compound; symmetry; measured; method; V/N [Å³/atom]
CaSiO3; R-3c; CaSiO3 (P-1): volume 13.26 Å³/atom (diffraction); DFT (r2SCAN); 13.8
PaSO; F-43m; -; DFT (r2SCAN); 18.2
CuAu-ordered In0.5Ga0.5Sb; P-4m2; -; DFT (LDA); 30.7
TaMoN2; P-3m1; -; DFT-PBE; 10.5
Hg3SeTe2; P3m1; -; Stillinger-Weber (force field); 31.8
beta-indium(II) selenide; -; -; DFT (LDA); 28.1
ordered Cd0.5Zn0.5S; P3m1; -; Stillinger-Weber (force field); 22.2
MnP-type palladium monogermanide; -; volume 15.75 Å³/atom (diffraction); SevenNet-0 (machine-learned potential); 16.6
cubic zinc(II) sulfide; -; volume 19.84 Å³/atom (diffraction); Stillinger-Weber (force field); 19.7
Ba4SrAl9; R3m; -; PET-MAD-S 1.6 (machine-learned potential); 27.3
Mg4Zn3O7; C2/m; -; r2SCAN+D3(BJ)-ATM; 9.4
Na2LiN3O6; Imm2; -; MACE-MPA-0 (machine-learned potential); 12.9
Zn4S3Te; P3m1; -; PET-OMat-S (machine-learned potential); 22.4
ferroelectric lithium metaniobate; -; volume 10.62 Å³/atom (300 K, diffraction); DFT-PBE; 10.9
zinc metasilicate (ZnSiO3); C2/m; ZnSiO3 (C2/c): volume 11.05 Å³/atom (diffraction); DFT (r2SCAN); 9.4
ordered In1.5Ga0.5Se3; R3; -; DFT (LDA); 23.9